Calculated properties

Crystal	Symmetry	System	Functional	Remark	Result	experimental value
SnGe	C2/m	ε_biax = +1.6% in the (001) plane, all other strains zero	GFN1-xTB (tight binding)	-	strain energy E_s 6.578 meV atom⁻¹; mean in-plane stress σ_∥ (positive = tensile) 2.214 GPa	-
LaPt4ZnGa2	R-3m	-	vdW-DF2	-	atomic volume 20.0 Å³/atom	-
Mn4CoPdNi2	Cmmm	P = 10 GPa	DFT (PBEsol)	-	density of electronic states g(E) within roughly 0.2 eV on either side of the Fermi level 1.505 states/eV per atom; degree of spin polarisation around E_F 8.11 %; maximum local spin moment 0.147 μ_B	-
Hf4SnS4Se6	P3m1	-	LC-ωPBE	-	calculated lowest direct bandgap 6.278 eV	-
CoPtGeSi3	R3m	-	MACE-MPA-0 (machine-learned potential)	-	atomic volume 15.2 Å³/atom	-
Au2B2S2TeSe	C2	-	MACE-MPA-0 (machine-learned potential)	-	lowest zone-centre optic mode frequency (negative when imaginary) 38.59 cm-1	-
Sr2AgPd3Al4	P-4m2	-	PET-OMAD-S (machine-learned potential)	-	elastic tensor component C44 26.08 GPa; Poisson's ratio ν_H in the Hill approximation 0.385; polycrystalline P-wave velocity 4.209 km/s; polycrystalline shear wave velocity 1.820 km/s; θ_D from elastic constants 225.5 K	-
Ga3Al5N7As	R3m	-	BEEF-vdW	-	density of electronic states g(E) within roughly 0.4 eV on either side of the Fermi level 0.092 states/eV per atom	-
CeCuHf2N4	Cmcm	-	DFT (PBEsol)	-	atomic volume 12.0 Å³/atom	-
Cu2Al2SSe3	P1	-	DFT (r2SCAN)	-	calculated lowest direct bandgap 1.688 eV	-
KSnAs	P63mc	fixed KSnSb cell	DFT (PBEsol)	doubtful: the gap is so narrow that the bands may be inverted	directionally averaged hole effective mass (harmonic mean) 0.342 m0	-
MgY2Cu2	P4/mbm	-	DFT (PBEsol)	-	atomic volume 20.8 Å³/atom	volume 21.76 Å³/atom (diffraction)